First-principles data

When Bi5SbSe3Te6 (space group Cm) is calculated with HSE12, the computed band gap is 0.8 eV. When the (010) surface of TaIr2 (space group Cmmm, no. 65) (12.0 Å thick film) is calculated with DFT (r2SCAN), the mean distance to the nearest neighbour is 2.721 Å, the distance between the film's outermost nuclei is 9.863 Å and the shortest distance between two atoms is 2.705 Å. We ran DFT (r2SCAN) on a neutral Al vacancy (14-fold site) in CoNi2Cu3Al6 (space group Cmmm) (24-atom cell, from the pure elements) and found that its formation energy is 2.2 eV. When Vac_{Ir}^{×} in V6IrAl (space group Pm-3, no. 200) (32-atom cell, chemical potentials of the pure elements) is calculated with DFT (r2SCAN), the formation energy is 5.7 eV. When Mo substituting for Nb (site 4 of 4) in Ta2Nb4C3 (space group Cm) (1 in 12) is calculated with hybrid DFT (HSE06), the density of states within about 0.4 eV of the Fermi level is 0.256 states/eV per atom. We ran DFT (PBEsol) on Ge23Se (space group P1, no. 1) (distant pair) (remark: doubtful: the cells may differ in a second way, such as a distortion that only some of them made, so their differences needn't come from the stated change) and found that its interaction energy of the pair (negative for attraction) is -0.244 eV. We ran DFT (r2SCAN) on the (010) surface of YGe2NbO6 (space group Amm2) (6.2 Å film) and found that its electron affinity is 3.2 eV. We ran DFT (PBEsol) on CaNi3Sb2 (space group C2/m, no. 12) and found that its elastic Debye temperature is 254.3 K. When BaMgCu2 (space group P63/mmc, no. 194) is calculated with SOGGA (remark: doubtful: it includes the strain energy of another functional's geometry), the formation energy is 0.0 eV per atom. We ran HISS on a neutral Sn vacancy in Cd2Sn2As3Sb (space group C2) (32-atom cell) and found that its computed widest gap near the Fermi level is 0.540 eV and its computed gap between filled and empty levels is 0.540 eV. When Sr2IrGa2 (space group C2/m, no. 12) is calculated with DFT (r2SCAN), the lattice constant a is 11.72 Å, the lattice constant b is 4.388 Å and the lattice constant c is 11.23 Å. When a neutral Cu vacancy (next to 4 Ag, 2 Al and 6 Cu) in Ag6Cu5Al (space group Amm2) (36-atom cell, from the pure elements) is calculated with PET-MAD-S 1.6 (machine-learned potential), the formation energy is 0.8 eV. We ran HISS on the (010) surface of Cd2Hg3S3Se2 (space group Imm2, no. 44) (8.5 Å thick film) and found that its computed band gap is 1.9 eV. We ran DFT (PBEsol) on Al_{P}^{×} in Ga2AlN2P (space group Imm2, no. 44) (30-atom cell, chemical potentials of the pure elements) and found that its formation energy is 2.7 eV. When PdPb2 (space group I4/mcm, no. 140) is calculated with DFT (r2SCAN), the formation energy is -0.2 eV per atom. We ran HISS on the (010) surface of AgMnBr3 (space group C2/m, no. 12) (12.2 Å thick film) and found that its computed band gap is 4.4 eV. When Ga_{Ti} in L12 TiPd3 (substitution level 1/8) is calculated with DFT (r2SCAN), the substitution energy is 0.2 eV. We ran HISS on AgCu2Zn3 (space group P4/mmm, no. 123) and found that its density of states within about 0.4 eV of the Fermi level is 0.179 states/eV per atom. When the (10-10) surface of SrTe (space group P63/mmc) (11.9 Å film) is calculated with DFT (r2SCAN), the computed band gap is 2.3 eV. Experimentally, bulk SrTe (Fm-3m) has a smallest direct gap of 3.6 eV (optical spectroscopy). We ran DFT (PBEsol) on GaBN2 (space group P-4m2) and found that its volume is 8 Å³ per atom. When Te_{Sb} (next to 4 Ga) in Ga2AlSb3 (space group P31m, no. 157) (substitution level 1/18) is calculated with r2SCAN+SOC (remark: doubtful: it includes the strain energy of another functional's geometry), the substitution energy is 0.4 eV. We ran sX-LDA on Se_{Te} in stannite Cu2ZnSiTe4 (substitution level 1/16) and found that its computed widest gap near the Fermi level is 0.885 eV and its computed gap between filled and empty levels is 0.885 eV. As measured, undoped Cu2ZnSiTe4 (stannite, I-42m) has a band gap of 1.47 eV (300 K, direct). We ran rVV10 on F_{O} (next to 1 Mg and 3 Sn) in Mg3Sn2ZnO6 (space group Pm, no. 6) (substitution level 1/24) and found that its substitution energy is -0.1 eV. We ran DFT (PBEsol) on Nb_{Al} in rhombohedral lanthanum aluminium oxide (substitution level 1/8) and found that its net spin moment of the cell is 2 μB and its largest spin moment on one atom is 0.801 μB.